Simulation summary

## BaMg2Si2O7 (C2/c)
DFT-r2SCAN results
lattice constant a: 7.244 Å
lattice constant b: 12.69 Å
lattice constant c: 13.75 Å
density: 3.721 g/cm³
mean distance to the nearest neighbour: 1.771 Å
β of the conventional cell: 90.24 °
experimental value: a = 7.246, b = 12.714, c = 13.748 Å (on the paper's own axes)

## Zr3Ga3Al2 (Pmmm)
DFT-HSE06 results
density of states within about 0.2 eV of the Fermi level: 0.381 states/eV per atom

## CoPd5 (R32), at 12 GPa
DFT-PBEsol results
lattice constant a: 4.604 Å
lattice constant c: 13.09 Å
density: 12.25 g/cm³
mean distance to the nearest neighbour: 2.651 Å
shortest distance from Co to its first shell of neighbours: 2.658 Å
longest distance from Co to its first shell of neighbours: 2.662 Å

## AgYLa2 (I4/mmm, no. 139)
DFT-HSE06 results
remark: doubtful: it includes the strain energy of another functional's geometry
formation energy: -0.10 eV per atom

## Nb4Zr (C2/m, no. 12)
r²SCAN+SOC results
volume: 18.9 Å³ per atom

## Cu2CdSiS2Se2 (Fmm2)
MACE-MPA-0 (machine-learned potential) results
formation energy: -0.45 eV per atom

## CsH3Cd2S2O10 (C2/m, no. 12)
AM05 results
volume: 13.2 Å³ per atom

## TiMnH6 (R-3m, no. 166)
DFT-PBEsol results
formation energy: 0.03 eV per atom

## Cl (Cmce), +2.25% uniaxial strain along [100], other dimensions held
G0W0+BSE results
binding energy of the lowest direct exciton: 3.466 eV
energy of the lowest bright exciton: 5.926 eV
refractive index at 589 nm with excitons: 1.601

## Au6Pd2Ru (Immm, no. 71)
GAM results
spin polarisation near the Fermi level: -61.17 %

## Cr6N (P-31m)
OFR2 results
remark: doubtful: it includes the strain energy of another functional's geometry
formation energy: 0.04 eV per atom

## SrB2S4 (R-3)
DD-RSH-CAM results
calculated smallest direct gap: 4.708 eV

## USn (R-3m), +1.6% uniaxial strain along [0001]
DFT-PBEsol results
calculated band gap: 0.00 eV

## Al2Ga2AsSb3 (Pmm2, no. 25), Pm site ordering
DFT (LDA) results
remark: doubtful: it includes the strain energy of another functional's geometry
energy relative to the Pmm2 order: 0.910 meV/atom

## monoclinic double perovskite CrSr2SbO6 (C2/m, no. 12), parallel spin alignment
AM05+U results
volume: 12.3 Å³ per atom

## PdNiIn2Bi (P3m1), +1.5% biaxial strain in the (10-10) plane
DFT-PBEsol results
remark: doubtful
energy relative to the unstrained cell: 1.825 meV/atom

## Sr4GeTeSe4 (I4/m)
PET-OMat-S (machine-learned potential) results
remark: without LO-TO splitting
highest zone-center phonon frequency: 151 cm⁻¹

## spinel silicon nitride, -1.6% strain applied along the [110] axis
PET-OMAD-S (machine-learned potential) results
volume: 8.2 Å³ per atom
experimental value: unstrained Si3N4 (P63/m): volume = 10.40 Å³/atom (295 K, diffraction)

## C5H6IN3O2 (P212121)
DFT (LDA) results
mean electron effective mass: 5.55 electron masses

## W2Mo2S7Te (P3m1, no. 156), +0.8% strain applied along the [11-20] axis
r²SCAN+D3(BJ) results
hole mass (harmonic mean over directions): 1.106 m_e
energy relative to the unstrained cell: 0.745 meV/atom
uniaxial stress, positive in tension: 1.687 GPa

## CrLiTe2 (P-3m1, no. 164), parallel spin alignment
DFT (LDA) results
net magnetic moment: 0.75 μB per atom

## tetragonal pentatungsten trisilicide, 3 GPa
DFT-HSE06 results
calculated band gap: 0.00 eV
experimental value: W5Si3 (I4/mcm) at ambient pressure: band gap = 0 eV (a metal, no gap)

## GaMg2 (P-62m, no. 189)
r²SCAN+rVV10 results
density of states within about 0.2 eV of the Fermi level: 0.292 states/eV per atom

## Au2PSe (R-3m, no. 166)
vdW-DF3-opt2 results
density of states within about 0.2 eV of the Fermi level: 0.477 states/eV per atom
mean Fermi velocity: 7.977 10⁵ m/s